Simulation summary

Formula; Symmetry; System; Method; Remark; Result; lab value
face-centered cubic Cu; -; -; DFT (PBEsol); -; average volume per atom 11.5 Å^3/atom; volume 11.81 Å³/atom (diffraction)
Ga4PAs3; Amm2; +1.2% uniaxial strain along [100]; GFN1-xTB (tight binding); -; "strain-induced change in total energy 0.844 meV/atom; σ (uniaxial, tension positive) 0.949 GPa"; -
Al₂SeS; P6̄m2; -; DFT-LDA; -; reciprocal of the direction-averaged inverse hole effective mass 0.478 m0; -
NbPBr; P-6m2; -; r2SCAN meta-GGA; doubtful; DOS near E_F (about ±0.2 eV) 0.394 states/eV per atom; -
HgCd₃S₂Se₂; P3m1; -1% biaxial strain in the (0001) plane; r2SCAN meta-GGA; -; "cell length a 4.220 Å; lattice constant c 14.03 Å; crystallographic density D_x 5.834 g/cm^3; average nearest-neighbor distance ⟨d_NN⟩ 2.583 Å; d_min(Se–first shell) 2.626 Å; longest Se–neighbour distance in the first coordination sphere 2.658 Å"; -
Co3IrSi4; R3; -; GFN1-xTB (tight binding); -; B_0 171 GPa; -
AgAlCl₄; P4̄2c; -; r2SCAN meta-GGA; -; wavenumber of the lowest-lying optical phonon at the Brillouin zone centre (negative if imaginary) 17.10 cm-1; -
NbTi₃Si₂Ge₂; Pmm2; -0.8% biaxial strain in the (001) plane; r2SCAN meta-GGA; -; "cell length a 2.914 Å; lattice constant b 8.364 Å; lattice constant c 5.119 Å; crystallographic density D_x 5.829 g/cm^3; average nearest-neighbor distance ⟨d_NN⟩ 2.674 Å; d_min(Si–first shell) 2.658 Å"; -
NiHI; P6₃/mmc; -; DFT-LDA; doubtful; DOS near E_F (about ±0.2 eV) 0.504 states/eV per atom; -
fluorite-type SnO₂; -; -; DFT (PBE); -; "crystallographic density D_x 7.335 g/cm^3; average nearest-neighbor distance ⟨d_NN⟩ 2.229 Å; cell length a 5.148 Å; average distance from the Sn site to its 8 nearest neighbors 2.229 Å"; SnO2 (cassiterite, P42/mnm): density 6.99 g/cm³ (pure material)
LaYAl₂O₆; R32; -; DFT (PBE); -; calculated band-gap energy 4.65 eV; -
AuInSn₃; Cc; -0.5% uniaxial strain along [001]; LAK; -; DOS near E_F (about ±0.2 eV) 0.351 states/eV per atom; -
L10 MnNi; P4/mmm; at 3 GPa; r2SCAN meta-GGA; -; calculated band-gap energy 0.00 eV; MnNi (L1_0, P4/mmm) at ambient pressure: band gap 0 eV (a metal, no gap)
Sr₂ZrRuO₆; I4/m; +3% biaxial strain in the (001) plane; DFT (PBEsol); -; average volume per atom 13.4 Å^3/atom; -
M'-type YTaO₄; -; -0.8% uniaxial strain along [100]; MACE-MPA-0+D3(BJ) (machine-learned potential); -; "strain-induced change in total energy 0.571 meV/atom; σ (uniaxial, tension positive) -1.842 GPa"; -
NdNiGa; Pnma; -; DFT (PBE); -; formation energy -0.56 eV atom⁻¹; -
GeSiO₄; P6̄m2; -; PW91; -; CBM effective mass 0.54 m0; -
CaMgZnN₂; P2/c; -; DFT (PBEsol); -; reciprocal of the direction-averaged inverse hole effective mass 0.401 m0; -
AlBi2FeO6; R3; -; DFT (PBEsol); doubtful; reciprocal of the direction-averaged inverse hole effective mass 4.103 m0; -
O3-type NaRuO₂; -; -3% uniaxial strain along [0001]; DFT (PBE); -; average volume per atom 11.0 Å^3/atom; unstrained NaRuO2 (R-3m): volume 10.84 Å³/atom (diffraction)
CaZnO2; P3m1; -; DFT (PBEsol); -; "crystallographic density D_x 3.966 g/cm^3; average nearest-neighbor distance ⟨d_NN⟩ 2.024 Å; cell length a 3.506 Å; lattice constant c 5.405 Å; shortest Zn nearest-neighbor distance 1.935 Å"; -
Sr₂CdMoS₆; I4/m; -; PET-OMat-S (machine-learned potential); -; formation energy -0.97 eV atom⁻¹; -
W₂MoS₆; -; two-dimensional crystal; DFT (PBEsol); -; VBM depth below vacuum 5.81 eV; -
CdZn₃S₂Se₂; P3m1; -; HSE06@PBE; -; calculated minimum direct energy gap 1.728 eV; -